Ga2PtLi in Fm-3m
functional: GGA-PBEsol
lattice parameter a: 6.098 Å
expt.: a = 6.055 Å (diffraction)